{"formula": "cubic MgTi2O4", "sg": "Fd-3m", "case": "+1% uniaxial strain along [001]", "xc": "r2SCAN+rVV10", "mean density of states in a window of roughly ±0.4 eV centred on E_F [states/eV per atom]": 0.591}
{"formula": "monoclinic K4CaSnSe2Te2", "sg": "Pm", "xc": "r2SCAN", "cell volume per atom [Å^3/atom]": 41}
{"formula": "monoclinic SnGe3S4", "sg": "Pm", "case": "-1.2% biaxial strain in the (001) plane", "xc": "rVV10", "remark": "without LO-TO splitting", "highest-frequency Γ mode without LO–TO splitting [cm⁻¹]": 299}
{"formula": "monoclinic Sn5GeSi2C2", "sg": "Cm", "xc": "TASK", "theoretical band-gap energy [eV]": 0.0}
{"formula": "monoclinic BeCd5S4Se2", "sg": "Cm", "xc": "PBEsol", "remark": "without LO-TO splitting", "highest-frequency Γ mode without LO–TO splitting [cm⁻¹]": 477}
{"formula": "tetragonal TiNbWAl", "sg": "P4mm", "xc": "HSE06", "mean density of states in a window of roughly ±0.2 eV centred on E_F [states/eV per atom]": 0.386, "mean Fermi velocity ⟨v_F⟩ [10⁵ m/s]": 3.041, "modulus of rigidity (Hill average) [GPa]": 74.19, "Hill-averaged Young's modulus [GPa]": 195.1, "C11 [GPa]": 284.8, "C12 [GPa]": 144.1}
{"formula": "rhombohedral MgCaO2", "sg": "R-3m", "case": "-2.4% biaxial strain in the (0001) plane", "xc": "r2SCAN+D3(BJ)", "remark": "without LO-TO splitting", "highest-frequency Γ mode without LO–TO splitting [cm⁻¹]": 561}
{"formula": "Hf3InN", "sg": "Pm-3m", "xc": "MS-B86bl", "cell volume per atom [Å^3/atom]": 18}
{"formula": "monoclinic La4Ga2Pb3Ge3", "sg": "C2", "xc": "r2SCAN", "mean density of states in a window of roughly ±0.4 eV centred on E_F [states/eV per atom]": 0.455}
{"formula": "rhombohedral ScAlCO", "sg": "R-3m", "xc": "SevenNet-l3i5+D3(BJ) (machine-learned potential)", "cell volume per atom [Å^3/atom]": 12, "measured": "volume 11.55 Å³/atom (293 K, diffraction)"}
{"formula": "hexagonal BaCu2", "sg": "P6/mmm", "case": "on the lattice of BaAu2", "xc": "r2SCAN+SOC", "mean density of states in a window of roughly ±0.2 eV centred on E_F [states/eV per atom]": 0.378, "mean Fermi velocity ⟨v_F⟩ [10⁵ m/s]": 5.531}
{"formula": "cubic V3RuN", "sg": "Pm-3m", "xc": "LDA", "cell volume per atom [Å^3/atom]": 11}
{"formula": "orthorhombic La2CdSi2", "sg": "Immm", "xc": "vdW-DF-cx", "cell volume per atom [Å^3/atom]": 24}
{"formula": "Rh5Co", "sg": "P4/mmm", "case": "at 1.5 GPa", "xc": "PBEsol", "cell volume per atom [Å^3/atom]": 13}
{"formula": "rhombohedral Au2GaSb", "sg": "R-3m", "xc": "PET-OMAD-S (machine-learned potential)", "remark": "doubtful: it relaxed to a cell whose proportions differ from the given one's by over 8%", "lowest Γ-point phonon frequency excluding acoustic modes (imaginary reported as negative) [cm⁻¹]": 70.46}
{"formula": "tetragonal PdNi2Al", "sg": "P4/mmm", "xc": "PET-OMat-S (machine-learned potential)", "cell volume per atom [Å^3/atom]": 12}
{"formula": "rutile-type iridium oxide", "case": "+2% uniaxial strain along [100]", "xc": "OFR2", "cell volume per atom [Å^3/atom]": 11, "measured": "unstrained IrO2 (P42/mnm): volume 10.68 Å³/atom (diffraction)"}
{"formula": "cubic MgZrIrNi", "sg": "F-43m", "xc": "MS2", "mean density of states in a window of roughly ±0.2 eV centred on E_F [states/eV per atom]": 0.619, "mean Fermi velocity ⟨v_F⟩ [10⁵ m/s]": 4.690}
{"formula": "orthorhombic VTa2NbC4", "sg": "Cmmm", "xc": "PBEsol", "mean density of states in a window of roughly ±0.2 eV centred on E_F [states/eV per atom]": 0.387, "modulus of rigidity (Hill average) [GPa]": 224.3, "Hill-averaged Young's modulus [GPa]": 548.4, "Voigt-Reuss-Hill Poisson ratio ν_VRH": 0.223, "longitudinal sound speed in the polycrystalline material [km/s]": 7.567, "speed of sound (shear waves, polycrystal) [km/s]": 4.521}
{"formula": "cubic Li3Ga", "sg": "Fm-3m", "case": "-1.2% biaxial strain in the (110) plane", "xc": "PET-OMat-S (machine-learned potential)", "lowest Γ-point phonon frequency excluding acoustic modes (imaginary reported as negative) [cm⁻¹]": 201.0}
{"formula": "trigonal ScCu2AlO4", "sg": "P-3m1", "xc": "DD-RSH-CAM", "theoretical min. direct gap [eV]": 4.823}
{"formula": "MnCaSe2", "sg": "R-3m", "xc": "PBEsol+DMFT", "remark": "not the ground state", "maximum PM-phase persistent d-shell moment [μ_B]": 4.815, "largest unscreened (instantaneous) d-shell local moment [μ_B]": 4.834}
{"formula": "triclinic ZnScGaSe3Te", "sg": "P1", "xc": "LDA", "remark": "doubtful", "hole conductivity effective mass (directional harmonic mean) [m₀]": 1.516}
{"formula": "tetragonal Al3P2Sb", "sg": "I-4m2", "xc": "PBEsol on HSE06 bands + spin-orbit coupling", "remark": "doubtful", "hole mobility perpendicular to the c axis at 300 K [cm² V⁻¹ s⁻¹]": 657.0, "mobility of holes in the c direction at 300 K [cm² V⁻¹ s⁻¹]": 278.0, "average hole mobility in the strained plane at 300 K [cm² V⁻¹ s⁻¹]": 657.0, "hole mobility perpendicular to the strained plane at 300 K [cm² V⁻¹ s⁻¹]": 278.0}
{"formula": "hexagonal ScTa3Zr2", "sg": "P-62m", "xc": "PBEsol", "lowest Γ-point phonon frequency excluding acoustic modes (imaginary reported as negative) [cm⁻¹]": -46.86}
{"formula": "rhombohedral NaSr2CsCl6", "sg": "R3", "xc": "vdW-DF2", "cell volume per atom [Å^3/atom]": 34}
{"formula": "Cs2Te5", "sg": "C2/m", "xc": "PET-OMat-S (machine-learned potential)", "remark": "without LO-TO splitting", "highest-frequency Γ mode without LO–TO splitting [cm⁻¹]": 169}
{"formula": "rhombohedral Pb4SnSTe4", "sg": "R3m", "xc": "PET-OMAD-S (machine-learned potential)", "C44 [GPa]": 41.51, "Voigt-Reuss-Hill Poisson ratio ν_VRH": 0.289, "longitudinal sound speed in the polycrystalline material [km/s]": 2.980, "speed of sound (shear waves, polycrystal) [km/s]": 1.624, "elastic-constant Debye temperature T_D [K]": 171.1}
{"formula": "Lu2AlInO6", "sg": "P21/c", "xc": "MACE-MPA-0+D3(BJ) (machine-learned potential)", "remark": "without LO-TO splitting", "highest-frequency Γ mode without LO–TO splitting [cm⁻¹]": 656}
{"formula": "BiNbO4", "sg": "I41/amd", "xc": "PBEsol", "elastic-constant Debye temperature T_D [K]": 306.9}
{"formula": "trigonal Ta2Re2S7Se", "sg": "P3m1", "xc": "r2SCAN", "magnetic moment per atom [μ_B/atom]": 0.2}
{"formula": "tetragonal Sc2Co", "sg": "I4/mcm", "xc": "MS-B86bl", "mean density of states in a window of roughly ±0.2 eV centred on E_F [states/eV per atom]": 1.156}